Computed values

crystal	space group	system	experiment	theory	remark	result
monoclinic Ni₃Al₄	C2/m, monoclinic	uniaxially strained by -1.6% along [100]	-	DFT (PBEsol)	-	DOS near E_F (about ±0.2 eV) 0.484 states/eV per atom; strain energy per atom 0.310 meV/atom; axial stress under uniaxial loading (tensile positive) -0.597 GPa
tetragonal La₂Sc₂SnSi	I4mm, tetragonal	-	-	DFT (PBEsol)	-	DOS near E_F (about ±0.2 eV) 1.373 states/eV per atom
orthorhombic HFeO₂	Cmcm, orthorhombic	-	HFeO2 (Pnma): ordered moment 3.8 μB (powder, for Fe, quoted from Bocquet and Kennedy)	WC	not the ground state	DOS near E_F (about ±0.2 eV) 0.526 states/eV per atom; spin polarization ratio near the Fermi energy -23.10 %; maximum local spin moment 3.433 μ_B
tetragonal Ti₂AgIn	P4mm, tetragonal	uniaxially strained by +1% along [100]	-	r2SCAN+rVV10	-	DOS near E_F (about ±0.2 eV) 0.856 states/eV per atom; average electron speed at the Fermi level 2.919 10⁵ m/s